First-principles data

CuO8TbW2 (P-1) was studied in GW (G₀W₀@r2SCAN) (remark: 4f levels left out), where its calculated E_g equals 2.74 eV.
Within HSE06, Cs3CePu2Se6 (C2/m) is found to have a calculated E_g of 2.24 eV.
Within r²SCAN, BaIO6Pt (P312) is found to have a calculated E_g of 0.53 eV.
Within HSE06, AlCs6S4 (P6_3mc) is found to have a calculated E_g of 1.00 eV.
AgCuSiTe4Zn (I-4) was studied in GW (G₀W₀@r2SCAN), where its calculated E_g equals 1.07 eV.
Within GW (G₀W₀@r2SCAN), AlCrO6V2 (R3) is found to have a calculated E_g of 0.83 eV.
BaCr2O8Sc (P-3m1) was studied in HSE06, where its calculated E_g equals 0.31 eV.
O9Ru2Sr3 (P-1) was studied in HSE06, where its calculated E_g equals 1.54 eV.
Within HSE06, EuCu(CO3)2 (C2/c) is found to have a calculated E_g of 0.22 eV.
sillenite Bi12O20Si (on the r2SCAN structure) was studied in an optimally tuned hybrid with spin-orbit coupling, where its calculated E_g equals 3.59 eV. As measured, Bi12O20Si (I23) has a band gap of 3.25 eV (300 K, photocurrent excitation).
Within GW (G₀W₀@r2SCAN), chalcopyrite BCuSe2 is found to have a calculated E_g of 2.55 eV.
Ruddlesden-Popper Sr2TiO4 (I4/mmm) was studied in GW (G₀W₀@r2SCAN), where its calculated E_g equals 3.79 eV. In the lab, it shows a band gap of 3.5 eV (powder, UV-Vis against BaSO4).
SnNb2O6 (C2/c) (on the r2SCAN structure) was studied in an optimally tuned hybrid with spin-orbit coupling, where its calculated E_g equals 3.13 eV. Measurements on SnNb2O6 (C2/c) find an optical gap of 2.3 eV (powder, diffuse reflectance).
Within GW (G₀W₀@r2SCAN), Cu2GaAlO4 (P-3m1) is found to have a calculated E_g of 2.91 eV. Experimentally, CuAl0.5Ga0.5O2 (alloy, R-3m) has a band gap of 2.84 eV (optical absorption).
Within GW (G₀W₀@r2SCAN), Ag2InO4Y (P-3m1) is found to have a calculated E_g of 2.49 eV.
Ag3O4Sb (P4_122) was studied in GW (G₀W₀@HSE06), where its calculated E_g equals 1.75 eV.
FeO6PtSr (P312) was studied in HSE06, where its calculated E_g equals 0.79 eV.
Within GW (G₀W₀@r2SCAN), CsLuS2 (R-3m) is found to have a calculated E_g of 3.68 eV.
Within G₀W₀@HSE06, Ruddlesden–Popper O7Sr3Ti2 (I4/mmm) (on the r2SCAN structure) is found to have a calculated E_g of 4.01 eV. In the lab, it shows a band gap of 3.44 eV (powder, 295 K, diffuse reflectance).
Ca3N6Pu2Ti (Cm) was studied in HSE06, where its calculated E_g equals 1.48 eV.
Within HSE06, Ba6P3Cl2 (C2/m) is found to have a calculated E_g of 0.84 eV.
AgGaLa6 (I4/mmm) was studied in r²SCAN, where its calculated E_g equals 0.00 eV.
FSe2TlU (P2_1/m) was studied in r2SCAN+rVV10, where its calculated E_g equals 0.55 eV.
Cl9Cu2Rb3V (P-3m1) was studied in HSE06, where its calculated E_g equals 0.41 eV.